Simulation summary

## hexagonal diamond Si (P63/mmc)
PBEsol results
polycrystalline shear modulus in the Voigt-Reuss-Hill approximation: 60.44 GPa
E_VRH: 149.3 GPa
C11: 185.1 GPa
C12: 54.59 GPa
C13: 38.77 GPa
measured: Si (Fd-3m): shear modulus = 66.5 GPa; Si (diamond, Fd-3m): Young's modulus = 169 GPa (298 K, in the (111) plane)

## zinc-blende gallium mononitride
PET-OMAD-S (machine-learned potential) results
polycrystalline shear modulus in the Voigt-Reuss-Hill approximation: 100.1 GPa
E_VRH: 253.2 GPa
C11: 260.9 GPa
C12: 138.8 GPa
C44: 139.5 GPa
highest phonon frequency at q = 0 for the cell used in the calculation: 655.8 cm-1
measured: C11 = 285 GPa (4.7 K, picosecond acoustics); GaN (F-43m): Young's modulus = 293 GPa (film, Berkovich nanoindentation), C12 = 149 GPa (film, 515 nm, 295 K, surface Brillouin scattering), C44 = 157.7 GPa (film, 515 nm, 295 K, surface Brillouin scattering); GaN (P63mc): shear modulus = 123 GPa (isotropic average of measured elastic constants)

## Ga1 In2 Sb3 (I4̄m2)
PET-OMAD-S (machine-learned potential) results
polycrystalline shear modulus in the Voigt-Reuss-Hill approximation: 22.13 GPa
E_VRH: 56.93 GPa
C11: 78.04 GPa
C12: 21.06 GPa
C13: 34.81 GPa
C33: 61.46 GPa

## Al1 B1 N2 (P4̄m2)
PBEsol results
polycrystalline shear modulus in the Voigt-Reuss-Hill approximation: 178.3 GPa
E_VRH: 437.7 GPa
highest phonon frequency at q = 0 for the cell used in the calculation: 937.6 cm-1
ν (Hill average): 0.227
vL (polycrystal): 12.22 km/s
transverse sound velocity vt of the polycrystalline aggregate: 7.256 km/s